DFT results

Compound, Space group, System, Theory, Result, experimental value
L12 CrPt₃, -, -, r2SCAN, minimum optical phonon frequency ω_min at the Γ point (imaginary modes negative) 121.2 cm-1, -
cubic YMgAl₄, #216, -, HSE06, minimum optical phonon frequency ω_min at the Γ point (imaginary modes negative) 147.8 cm-1, -
monoclinic Nb₂Zr₄B₃C, #5, -, HSE06, minimum optical phonon frequency ω_min at the Γ point (imaginary modes negative) 134.3 cm-1, -
tetragonal MnGaGe, #129, -0.8% uniaxial strain along [100], HSE06, minimum optical phonon frequency ω_min at the Γ point (imaginary modes negative) 81.26 cm-1, -
trigonal Ga₅AlN₄As₂, #156, -, PET-OMat-S (machine-learned potential), minimum optical phonon frequency ω_min at the Γ point (imaginary modes negative) 43.46 cm-1, -
rhombohedral CdZn₄Se₄Te, #160, at 0.5 GPa, r2SCAN, minimum optical phonon frequency ω_min at the Γ point (imaginary modes negative) 25.00 cm-1, -
cubic CrAg₃Te₄, #215, -, LDA, minimum optical phonon frequency ω_min at the Γ point (imaginary modes negative) 29.09 cm-1, -
trigonal GaAlWO₆, #163, -, r2SCAN, minimum optical phonon frequency ω_min at the Γ point (imaginary modes negative) 113.7 cm-1; ⟨ε∞⟩ 4.814; isotropically averaged refractive index n(λ → ∞) 2.194; refractive index difference ne − no -0.137, -
orthorhombic PNO₂F₆, #65, at 1 GPa, rVV10, minimum optical phonon frequency ω_min at the Γ point (imaginary modes negative) 15.45 cm-1, -
monoclinic CuNbO₃, #12, "+2% biaxial strain in the (001) plane, other dimensions held", HSE06, minimum optical phonon frequency ω_min at the Γ point (imaginary modes negative) 38.75 cm-1, -
orthorhombic B₃AlP₃As, #25, -, GFN1-xTB (tight binding), minimum optical phonon frequency ω_min at the Γ point (imaginary modes negative) 49.30 cm-1, -
tetragonal AgInTe₂ (silver indium ditelluride), #122, -2.4% biaxial strain in the (100) plane, LDA, minimum optical phonon frequency ω_min at the Γ point (imaginary modes negative) 20.55 cm-1, -
tetragonal MgCdZn₂S₄, #111, -2% biaxial strain in the (001) plane, r2SCAN, minimum optical phonon frequency ω_min at the Γ point (imaginary modes negative) 68.83 cm-1, -
cubic FeCo₂Ga, #225, "+2.4% biaxial strain in the (001) plane, other dimensions held", HSE06, minimum optical phonon frequency ω_min at the Γ point (imaginary modes negative) 186.0 cm-1, -
tetragonal ScAg₂Ga₂, #139, on the lattice of YAg2Ga2, PBEsol, minimum optical phonon frequency ω_min at the Γ point (imaginary modes negative) 56.03 cm-1, -
ZrNbAlC, P-6m2, -, PBEsol, minimum optical phonon frequency ω_min at the Γ point (imaginary modes negative) 76.59 cm-1; 300 K lattice-scattering resistivity in the basal plane 32.22 μΩ cm; phonon-limited resistivity along the c axis at 300 K 54.46 μΩ cm; electron-phonon coupling constant λ 0.364; average distance an electron travels between collisions at 300 K 6.209 nm, -
CdI2-type hafnium(IV) selenide, -, at 2 GPa, r²SCAN+D3(BJ), minimum optical phonon frequency ω_min at the Γ point (imaginary modes negative) 110.9 cm-1, -
tetragonal LuTaO₄ (lutetium orthotantalate), #119, -, PBEsol, minimum optical phonon frequency ω_min at the Γ point (imaginary modes negative) 30.01 cm-1; ⟨ε∞⟩ 4.518; isotropically averaged refractive index n(λ → ∞) 2.126; refractive index difference ne − no -0.096, "LuTaO4 (M'-type fergusonite, P2/a, P2/c): electronic permittivity = 4.18 (ceramic, 300 K, infrared reflectivity fit)"
trigonal HfSSe, #156, -, r²SCAN+D3(BJ), minimum optical phonon frequency ω_min at the Γ point (imaginary modes negative) 14.59 cm-1, -
orthorhombic LaYCo, #71, -, PBEsol, minimum optical phonon frequency ω_min at the Γ point (imaginary modes negative) 56.37 cm-1, -
rhombohedral HgInPTe, #160, -1.5% biaxial strain in the (10-10) plane, PBEsol, minimum optical phonon frequency ω_min at the Γ point (imaginary modes negative) 23.75 cm-1, -
orthorhombic GaNbO₄ (gallium orthoniobate), #18, -, PBEsol, minimum optical phonon frequency ω_min at the Γ point (imaginary modes negative) 93.35 cm-1; ⟨ε∞⟩ 6.147; mean κ_lat (T = 300 K) 2.243 W m-1 K-1; directionally averaged lattice thermal conductivity at 300 K without isotope scattering 2.244 W m-1 K-1; isotropically averaged refractive index n(λ → ∞) 2.479, -
Si5C, P3m1, at 6 GPa, HSEsol, minimum optical phonon frequency ω_min at the Γ point (imaginary modes negative) 95.16 cm-1, -
orthorhombic Sr₂Mg₃O₅, #71, -0.8% uniaxial strain along [001], HISS, minimum optical phonon frequency ω_min at the Γ point (imaginary modes negative) -95.12 cm-1, -